Calculated properties

Calculations on Hg2ZnTe3 (Imm2) with DFT (PBE) (remark: doubtful: so small a gap may close between the k-points) yield a calculated energy gap of 0.03 eV.
With DFT (PBE), we obtain for TiVO4 (Pmc21) (+2% biaxial strain in the (001) plane) a volume of 16.9 Å³ per atom.
With r2SCAN meta-GGA, we obtain for GaAg (Pm-3m) a volume of 17.4 Å³ per atom. Measurements on it find a volume of 15.94 Å³/atom (diffraction).
With PBE+U, we obtain for Zn2MnAs2O9 (I4cm) a magnetization M of 0.21 μB per atom.
With MACE-MPA-0 (machine-learned potential), we obtain for Mn4Hg3Pd (Im-3m) a volume of 17.4 Å³ per atom.
With DFT (PBEsol), we obtain for SrCdSbF (P4/nmm) a calculated smallest valence-to-conduction band gap at the same k-point of 0.726 eV.
With HSE06 hybrid DFT, we obtain for a 2D sheet of Bi3SbSe3Te3 an ionization energy of 5.70 eV.
Calculations on ScCu3Se3 (R-3) (at 15 GPa) with r2SCAN meta-GGA yield an electron band mass of 0.79 mₑ.
Calculations on silicon(IV) oxide (SiO2) (Ima2) with HSE06@PBE yield a calculated energy gap of 7.44 eV. Measurements on SiO2 (phase not stated) find a band gap of 9.0 eV (indirect).
With CHGNet 0.3.0 (machine-learned potential), we obtain for La3FeAl2O9 (P-3m1) a lowest Γ-point phonon frequency excluding acoustic modes (imaginary reported as negative) of -138.2 cm⁻¹.
With DFT-LDA, we obtain for diplatinum silicide (Pt2Si) (P63/mmc) an electronic density of states near the Fermi level (within about 0.2 eV) of 0.400 states/eV per atom.
Calculations on a 2D sheet of PdTa2S5 (with the lattice vectors of PdTa2Se5) with DFT (PBEsol) yield a conduction band minimum below the vacuum level of 5.38 eV.
With DFT (PBEsol), we obtain for CaCd2P2 (P-3m1) (+1.6% uniaxial strain along [11-20], other dimensions held) a lowest Γ-point phonon frequency excluding acoustic modes (imaginary reported as negative) of 73.66 cm⁻¹.
With GW (G0W0@PBEsol), we obtain for WMoS2Se2 (P-6m2) (biaxial ε∥ = +1%, (0001) plane) a calculated energy gap of 0.87 eV. As measured, WMoS2Se2 (alloy, P63/mmc) has an optical gap of 1.74 eV (nanostructure, UV-Vis absorbance).
Calculations on SiC3 (R3m) (biaxial ε∥ = +1.5%, (0001) plane) with SevenNet-0 (machine-learned potential) yield a volume of 8.3 Å³ per atom.
With DFT (PBE), we obtain for PbSnO2 (R3m) a volume of 19.0 Å³ per atom.
Calculations on GdCo5 (P6/mmm) (uniaxial strain ε = -4.5% along [0001]) with LAK yield an electronic density of states near the Fermi level (within about 0.2 eV) of 1.133 states/eV per atom, a spin polarisation in the vicinity of the Fermi level of -65.43 % and a largest local magnetic moment (spin contribution) of 6.536 μ_B.
Calculations on KMgYN2 (P-4m2) with DFT (PBEsol) yield a volume of 21.2 Å³ per atom.
With PET-OMAD-S (machine-learned potential), we obtain for ZrSiC2 (P3m1) (remark: without LO-TO splitting) a top zone-centre optical mode of 827 cm⁻¹.
With DFT (PBE), we obtain for LaNdO3 (P3m1) a magnetization M of 0.60 μB per atom.
Calculations on hexagonal cadmium monosulfide (uniaxial strain ε = -1% along [11-20]) with DFT (PBEsol) yield a lowest Γ-point phonon frequency excluding acoustic modes (imaginary reported as negative) of 42.23 cm⁻¹.
Calculations on Li4ClI3 (P3m1) with DFT-LDA yield a formation enthalpy of -1.65 eV per atom.
With DFT (PBEsol), we obtain for In4TeSeS2 (Pm) (biaxial ε∥ = -1.5%, (001) plane) a distance from Te to its farthest first-shell neighbor of 2.885 Å and a strain perpendicular to the (001) plane of 0.711 %.
Calculations on HgPbS2 (P4/mmm) with PET-MAD-S 1.6 (machine-learned potential) yield an elastic stiffness c44 of 18.80 GPa, an isotropic Poisson ratio (VRH) of 0.324, a longitudinal sound velocity vl (polycrystalline) of 3.411 km/s, a transverse wave speed cT in a polycrystalline solid of 1.742 km/s and a Debye temperature ΘD from the average sound velocity of 201.2 K.